Simulation summary

We ran r2SCAN on cubic NaSr2TcH6 (space group Fm-3m) and found that its volume is 12 Å^3/atom.
When cubic Ti2Co (space group Fd-3m) is calculated with r2SCAN, the enthalpy of formation is -0.2 eV atom⁻¹.
When trigonal ordered W0.75Mo0.25O2 (space group P3m1) is calculated with r2SCAN, the maximum local moment m_max is 1.12 Bohr magnetons, the net magnetization is 0.17 T, the abs((N_↑ − N_↓)/(N_↑ + N_↓)) at E_F is 99 % and the energy advantage of parallel spin alignment over the best alternative arrangement is 4 meV per magnetic atom.
We ran r2SCAN on monoclinic Ni3O2(BO3) (space group P2/m) and found that its enthalpy of formation is -1.6 eV atom⁻¹.
We ran r²SCAN+U+rVV10 on monoclinic strontium molybdate(IV) (SrMoO3) (space group P21/m) and found that its calculated min. direct gap is 1.03 eV.
We ran r²SCAN+U+rVV10 on cubic LiTl2FeCl6 (space group Fm-3m) and found that its net magnetization is 0.0 μ_B/atom.
We ran r²SCAN+rVV10 on orthorhombic RbNbV2O8 (space group Pnma) and found that its calculated min. direct gap is 2.93 eV.
We ran r2SCAN on orthorhombic CrRuOs (space group Ama2) and found that its density ρ is 14.14 g/cc, its ΔE vs. competing phases is 122 meV atom⁻¹, its cohesive energy is 5.85 eV atom⁻¹ and its DOS(E_F) is 0.84 per eV per atom.
We ran r2SCAN on tetragonal cesium hydrosulfide (CsSH) (space group I4/m) and found that its net magnetization is 0.0 μ_B/atom.
We ran r2SCAN on hexagonal Mn2Ni3Ge3 (space group P63/mcm) (non-spin-polarized) and found that its density ρ is 8.44 g/cc, its cohesive energy is 4.00 eV atom⁻¹ and its DOS(E_F) is 0.431 per eV per atom.
When tetragonal ferrous sulphate (FeSO4) (space group I41/amd) is calculated with r2SCAN, the volume is 11 Å^3/atom. In experiments on FeSO4 (Pnma), the volume is 11.81 Å³/atom (293 K, diffraction).
When TiO2(B) (space group C2/m) is calculated with r2SCAN, the enthalpy of formation is -3.3 eV atom⁻¹. When TiO2 (phase not stated) is measured, the formation enthalpy is -939.7 kJ/mol (298.15 K).
We ran r2SCAN on Na2ZnO2 (space group P21/c) and found that its volume is 13 Å^3/atom.
We ran r²SCAN+rVV10 on HfGeS3 (space group P21/m) and found that its volume is 22 Å^3/atom.
When monoclinic vanadium dioxide (VO2) (space group C2/m) is calculated with r2SCAN, the maximum local moment m_max is 1.08 Bohr magnetons, the net magnetization is 0.00 T and the energy advantage of parallel spin alignment over the best alternative arrangement is -4 meV per magnetic atom.
We ran r2SCAN on rhombohedral lithium hexafluoroaurate (LiAuF6) (space group R-3) and found that its volume is 12 Å^3/atom.